Formula, Symmetry, Case, experiment, Method, Remark, Result
MnNiCo2Pd12, "I4/mmm, no. 139", -, -, DFT-PBEsol, -, net magnetization 0.74 Bohr magnetons per atom
WPt2, Immm, "neutral Pt-on-W antisite, 27-atom cell", -, DFT-r2SCAN, -, average outward displacement of the defect's nearest neighbors 0.033 Å; greatest distance moved by any host atom 0.042 Å
WMoSSe3, "Pmn21, no. 31", "2D sheet, 1-layer slab", -, PBE+D3(BJ), doubtful, VBM depth below vacuum 5.14 eV
CoNi3Si8, "Pm-3m, no. 221", "Ga substitutional on Si (GaSi), on 1 of 16 sublattice sites", -, DFT-PBE, doubtful, ΔE_sub 0.03 eV
ordered SnSe0.5Te0.5, "C2/m, no. 12", "2D sheet, 1-layer slab", -, r2SCAN+rVV10, -, VBM depth below vacuum 4.26 eV
NiAgAl2, C2/m, "(010) surface, 8.5 Å film", -, DFT-PBE, -, surface energy per unit area 1.25 J/m²
In2GaP3 (010), "Imm2, no. 44", film thickness 12.1 Å, -, PET-OMAD-S (machine-learned potential), -, surface energy per unit area 0.74 J/m²
WSSe, "Cm, no. 8", "2D sheet, 2-layer-thick film", -, PBE+D3(BJ), -, average nearest-neighbor distance ⟨dNN⟩ 2.451 Å; vertical height h between the lowest and highest atoms 9.576 Å; mean layer spacing 6.209 Å
HfGeO4 (hafnium germanate), "Cmmm, no. 65", "(100) surface, film thickness 16.5 Å", -, BLYP, -, VBM depth below vacuum 7.63 eV
Co3Se4, C2/m, "(001) surface, 5.3 Å film", -, DFT-PBEsol, -, surface energy per unit area 0.96 J/m²
CdZnSe2, P3m1, "(11-20) surface, 4.1 Å film", -, PW91, -, electron affinity χ 3.58 eV
Bi2Sb2Se3S3, -, sheet, -, DFT-PBE, -, electron affinity χ 5.20 eV
chalcopyrite silver indium diselenide (110), -, film thickness 6.4 Å, -, rev-vdW-DF2, -, VBM depth below vacuum 5.82 eV
SnSi5Ge5C, Pm, -, -, DFT-r2SCAN, -, density ρ 4.332 g/cm3; average nearest-neighbor distance ⟨dNN⟩ 2.251 Å; lattice constant a 6.706 Å; b lattice parameter 3.843 Å; length of lattice vector c 9.433 Å; conventional-cell β 90.27 deg
IrPdSi2, "Pmn21, no. 31", -, -, DFT-PBE, -, "near-Fermi-level density of states (DOS, window half-width ≈ 0.4 eV) 0.199 states/eV per atom"
SrTiO3, P4/mbm, -, "SrTiO3 (Pm-3m): shear modulus = 116.8 GPa, Young's modulus = 285 GPa", DFT-PBEsol, -, modulus of rigidity (Hill average) 117.3 GPa; Hill Young's modulus EH 290.5 GPa; C11 339.8 GPa; C12 111.2 GPa; C13 104.1 GPa; C33 347.9 GPa
Cs2RbI3 (110), "I4/mmm, no. 139", film thickness 11.3 Å, -, PET-MAD-S 1.6 (machine-learned potential), -, surface energy per unit area 0.10 J/m²
WP (tungsten phosphide), -, "thin (100)-oriented layer, thickness ≈ 9 Å, Sb substituted for the outermost P", -, DFT-PBE, -, E_vac − EF 4.71 eV
MoSTe, -, "Sb substitutional on Te (SbTe) in a sheet, on 1 of 12 sublattice sites", -, DFT-PBEsol, -, ΔE_sub 1.00 eV
Ga2Al2GeO8, "C2/m, no. 12", -, -, MACE-MPA-0 (machine-learned potential), without LO-TO splitting, highest optical phonon frequency at Γ 763 cm^-1
CoNi2Si6, "P-3m1, no. 164", "neutral missing Si atom (VSi) (next to 4 Ni), 36-atom host supercell", -, DFT-PBE, -, average outward displacement of the defect's nearest neighbors 0.034 Å; greatest distance moved by any host atom 0.056 Å
LaB6 (lanthanum hexaboride), "Pm-3m, no. 221", "(110) surface, film thickness 11.7 Å", "work function = 2.5 eV (single crystal, (110) face, 298 K, clean, photoelectron spectroscopy)", DFT-PBEsol, -, E_vac − EF 5.02 eV
InGa4AsP4, I-4, -, -, GFN1-xTB (tight binding), -, C44 45.91 GPa; highest Γ-point phonon frequency of the simulation cell 346.9 cm^-1; InGa4As5–InGa4P5 mixing energy (I-4 endmembers as reference) -14.05 meV/atom; Poisson's ratio (Voigt–Reuss–Hill average) 0.282; Vickers hardness (empirical model) 5.380 GPa; vL (polycrystal) 5.255 km s⁻¹
Al4HfZrO10, Amm2, -, -, DFT-PBEsol, -, hole effective mass (harmonic mean over directions) 1.094 m0